DFT results

hexagonal diamond silicon
functional: HSE06
calculated E_gap: 0.99 eV
experiment: band gap 1.2 eV (4-layer polytype, optical transmission)

AsPS₆Sr₂ [R3, No. 146]
functional: rVV10
calculated E_gap: 2.02 eV

Al₂Cu₄HfSr [P6̄m2, No. 187]
functional: HSE06
calculated E_gap: 0.00 eV

CdB2GeO6 [R-3]
functional: r2SCAN+rVV10
calculated E_gap: 4.14 eV

IrPt₄ [I4/m, No. 87]
functional: OFR2
calculated E_gap: 0.00 eV

O₃PdTe [P2₁/m, No. 11], under biaxial strain of +0.5% in the (001) plane
functional: DD-r2SCANH
calculated E_gap: 2.35 eV

SrPdCl6 [R-3]
functional: r2SCAN
calculated E_gap: 1.49 eV

K6Zn3O [C2/m], on the lattice of K6Hg3O
functional: HSE03
calculated E_gap: 0.00 eV

rhombohedral KNbO3 [R3m], +1.5% shear strain between [11-20] and [1-100]
functional: HSE06
calculated E_gap: 3.79 eV

Na2SnCd2Te4 [C2/m]
functional: EV93
calculated E_gap: 0.94 eV

Al₄N₃P [Pm, No. 6]
functional: r2SCAN
calculated E_gap: 1.06 eV

Pt₂ScZn [I4/mmm, No. 139], uniaxially strained by -2.25% along [100]
functional: r2SCAN+SOC
calculated E_gap: 0.00 eV

LaRuNAs [P4/nmm]
functional: r2SCAN
calculated E_gap: 0.00 eV

C40 chromium disilicide [P6₂22, No. 180], under biaxial strain of -1.5% in the (0001) plane
functional: revM11
calculated E_gap: 6.16 eV
experiment: unstrained CrSi2 (P6222): band gap 0.35 eV

RbScTe₂ [R3̄m, No. 166], uniaxially strained by +0.5% along [11̄00]
functional: mBJ
calculated E_gap: 1.44 eV

BMgN₂Na [I4̄m2, No. 119], uniaxially strained by -1.5% along [001]
functional: HSE06
calculated E_gap: 3.00 eV